First-principles data

Within HSE06@PBE, the (11-20) surface of Al2GaP2As (space group P3m1) (7.8 Å film) is found to have a calculated band gap of 2.00 eV.
As measured, Al4SiO8 (mullite, Pbam) has a band gap of 7.7 eV (single crystal, 2:1-mullite). Within HSE06@PBE, Al4SiO8 (space group C2/m) is found to have a calculated widest gap near the Fermi level of 6.257 eV and a calculated gap between filled and empty levels of 6.257 eV.
In the lab, NiO (Fm-3m) shows a volume of 9.12 Å³/atom (diffraction). Within DFT (PBEsol), rock-salt nickel oxide (remark: not the ground state) is found to have a volume of 8.7 Å³ per atom.
A 2D form of orthorhombic SnGeSe₂ (space group Pmc2₁, no. 26) (3-layer) was studied in DFT (LDA) (remark: doubtful), where its ionization energy equals 5.02 eV.
Within WC, the (110) surface plane of molybdenum (Mo) (11.2 Å thick film) is found to have a density of states within about 0.2 eV of the Fermi level of 0.835 states/eV per atom.
Within DFT (LDA), monoclinic MgCdZn₂Sn₂O₈ (space group C2/m, no. 12) (remark: doubtful) is found to have a hole mass (harmonic mean over directions) of 1.430 m_e.
iridium (Ir) was studied in DFT (r2SCAN), where its density of states within about 0.2 eV of the Fermi level equals 0.906 states/eV per atom and its mean Fermi velocity equals 7.956 10⁵ m/s.
CoB (space group Pnma) was studied in DFT (PBE), where its density of states within about 0.4 eV of the Fermi level equals 0.311 states/eV per atom.